Q: What does DFT (r2SCAN) give for the (102) BaSrYCu4O8 surface (Amm2)?
A: The surface energy per unit area is 0.9 J m⁻².

Task: estimate the PBEsol+DMFT at 600 K with a fixed double counting, paramagnetic result for Fe3TiN4 (I-42m).
Answer: energy gap from paramagnetic DMFT 0.0 eV, largest unscreened (instantaneous) local moment along one axis within DMFT 2.76 μB and largest long-lived local moment along one axis in paramagnetic DMFT 2.25 μB

Task: estimate the DFT (r2SCAN) result for YMo2N5 (C2).
Answer: density ρ 4.47 g cm⁻³ and energy of cohesion 5.68 eV per atom

Task: estimate the r²SCAN+U result for NiFeInO4 (R3m).
Answer: maximum local magnetic moment 3.76 μB, saturation magnetic polarisation Js 0.00 T and lowest energy among non-FM spin configurations, referenced to FM -133.1 meV per magnetic atom
When NiFeInO4 (spinel, Fd-3m) is measured, the saturation moment per atom is 0.357 μB.

Task: estimate the DFT (r2SCAN) result for Co2PdSn2 (I4/mmm).
Answer: maximum local magnetic moment 1.80 μB, saturation magnetic polarisation Js 0.46 T, magnitude of the spin polarisation P at the Fermi energy 57 % and lowest energy among non-FM spin configurations, referenced to FM 7 meV per magnetic atom

Task: estimate the DFT (r2SCAN) result for the (101) Sm2CrNiSi4 surface (Pmmn).
Answer: surface energy per unit area 1.6 J m⁻²

Q: What does hybrid DFT (HSE06) give for CsVF3 (P63/mmc)?
A: The mean atomic volume is 19 Å^3/atom.

Task: estimate the DFT (r2SCAN) result for Mn4RhAl (Amm2).
Answer: magnetic moment 0.0 μ_B/atom

Q: What does DFT (r2SCAN) give for ZrVZn (Imm2)?
A: The mean atomic volume is 17 Å^3/atom.

Q: What does DFT (r2SCAN) give for the (221) Mn3Pd surface (Pm-3n)?
A: The surface energy per unit area is 1.7 J m⁻².

Task: estimate the DFT (r2SCAN) result for BiNbO4 (bismuth niobate) (P3).
Answer: mean atomic volume 21 Å^3/atom
As measured, BiNbO4 (P-1) has a volume of 13.55 Å³/atom (diffraction).

Task: estimate the r²SCAN+U result for LiFe2O3 (Pnna).
Answer: magnetic moment 0.0 μ_B/atom

Task: estimate the DFT (r2SCAN) result for Ti4CoIr (I41/amd).
Answer: density ρ 8.19 g cm⁻³, E_compound − E_competing phases 13 meV atom⁻¹, energy of cohesion 5.63 eV per atom and electronic density of states at the Fermi level N(EF) 0.63 per eV per atom

Q: What does hybrid DFT (HSE06) give for Cu3VO6 (P-1)?
A: The calculated smallest direct band-gap energy Eg,dir is 2.21 eV and the density ρ is 4.55 g cm⁻³.

Task: estimate the DFT (r2SCAN) result for Mn22GaB6 (F-43m).
Answer: maximum local magnetic moment 3.51 μB, saturation magnetic polarisation Js 0.02 T and magnitude of the spin polarisation P at the Fermi energy 10 %

Q: What does r²SCAN+U+rVV10 give for CsFeI3 (C2/c)?
A: The shear modulus G is 6 GPa and the Young's modulus (Y) is 16 GPa.